Simulation summary

Calculations on Pt2Nb (space group Immm) (ε_biax = -0.8% in the (001) plane) with r²SCAN yield a theoretical Eg of 0.00 eV. With PBEsol, we obtain for LaBiInS4Cl (space group Cm) a static dielectric constant ε0 of 30.1. Calculations on ZrInSb2 (space group Amm2) with PBEsol yield an average volume per atom of 24.2 A^3/atom. With LDA, we obtain for Sb2S2Se (space group R-3m) a hole effective mass (harmonic mean over directions) of 0.509 m_0. With vdW-DF3-opt1, we obtain for Zn2AuRu (space group P4/mmm) an average volume per atom of 14.2 A^3/atom. Calculations on ordered MgS0.2Se0.2Te0.6 (space group R3m) with HSE06 yield an E_form of -1.18 eV/atom. With HSE06, we obtain for W3Ti2Ta (space group Amm2) a B0 of 221 GPa. With PET-OMAD-S (machine-learned potential), we obtain for MoTi2Si6 (space group C222) an average volume per atom of 13.6 A^3/atom. Calculations on ordered Na0.6Li0.4I (space group Imm2) with PBEsol (remark: doubtful) yield a hole effective mass (harmonic mean over directions) of 0.965 m_0. With PBEsol+DMFT, we obtain for TiAg2Rb2Se4 (space group C222) a highest long-lived on-site d-electron moment in the paramagnetic (PM) phase of 0.026 Bohr magnetons and a maximum instantaneous local moment of a d shell of 1.513 Bohr magnetons. With LDA, we obtain for Hf2Al (space group P63/mmc) an average volume per atom of 18.8 A^3/atom. With vdW-DF-C09, we obtain for ordered TaPTe0.25Se0.75 (space group C2) a mean density of states in a window of roughly ±0.4 eV centred on EF of 0.416 states/eV per atom. With LDA, we obtain for AlGaInYSb4 (space group Pm) a theoretical Eg^dir of 0.336 eV. With GAM, we obtain for Mo (space group P6/mmm) an average volume per atom of 16.1 A^3/atom. Measurements on Mo (Im-3m) find a volume of 15.58 Å³/atom (diffraction). Calculations on RbO2Cl (space group Cmcm) (ε_biax = +0.5% in the (001) plane) with r²SCAN yield a lowest ω_opt(Γ) (< 0 if imaginary) of 25.47 1/cm, a mean clamped-ion dielectric constant of 2.443 and a n∞ (orientational average) of 1.563. Calculations on HfMnF6 (space group P-1) with PBEsol+DMFT yield a highest long-lived on-site d-electron moment in the paramagnetic (PM) phase of 4.913 Bohr magnetons and a maximum instantaneous local moment of a d shell of 4.921 Bohr magnetons.